According to LDA, BrIIn2S2 (space group Cm) (remark: without LO-TO splitting) has a top zone-centre optical mode of 314 cm-1. According to r2SCAN, Nb4Rh4Bi3Sb (space group P-43m) (remark: without LO-TO splitting) has a top zone-centre optical mode of 221 cm-1. At the HSE06 level, La2Pd2GeAs (space group P-6m2) (at 2 GPa) (remark: without LO-TO splitting) shows a top zone-centre optical mode of 213 cm-1. According to Stillinger-Weber (force field), TeZn (space group P6_3mc) (4 GPa) (remark: without LO-TO splitting) has a top zone-centre optical mode of 296 cm-1. Experimentally, TeZn (zinc blende, F-43m) at ambient pressure has a highest zone-centre phonon of 177 cm⁻¹ (single crystal, 300 K, off-resonance Raman). At the SevenNet-l3i5 (machine-learned potential) level, C3Cd3Se (space group P-6m2) (remark: without LO-TO splitting) shows a top zone-centre optical mode of 1632 cm-1. At the r2SCAN level, CuGe2Sb3 (space group Imm2) (remark: without LO-TO splitting) shows a top zone-centre optical mode of 227 cm-1. According to HSE06, BeMgS4Zn2 (space group P3m1) (remark: without LO-TO splitting) has a top zone-centre optical mode of 596 cm-1. According to HSE06+D3(BJ), FeS (space group P4/nmm) (uniaxially strained by -2% along [100]) (remark: without LO-TO splitting) has a top zone-centre optical mode of 466 cm-1. At the HISS+SOC level, B2CaO6Ti (space group R-3c) (remark: without LO-TO splitting) shows a top zone-centre optical mode of 1285 cm-1. According to PBEsol, Ge5Pb3 (space group Pmm2) (remark: without LO-TO splitting) has a top zone-centre optical mode of 241 cm-1. At the PBEsol level, LiNiRhSc (space group F-43m) (remark: without LO-TO splitting) shows a top zone-centre optical mode of 422 cm-1. At the PBEsol level, orthorhombic BW (remark: without LO-TO splitting) shows a top zone-centre optical mode of 672 cm-1. According to HSE06, BaCu2Mg (space group R-3m) (remark: without LO-TO splitting) has a top zone-centre optical mode of 256 cm-1. At the MACE-MPA-0 (machine-learned potential) level, BaSr2MgO (space group P4/mmm) (remark: without LO-TO splitting) shows a top zone-centre optical mode of 167 cm-1. At the PET-OMat-S (machine-learned potential) level, InGa2BSb3P (space group Cm) (-1% biaxial strain in the (010) plane) (remark: without LO-TO splitting) shows a top zone-centre optical mode of 574 cm-1. At the PBEsol level, Na2PtSe2 (space group Cmc2_1) (remark: without LO-TO splitting) shows a top zone-centre optical mode of 225 cm-1.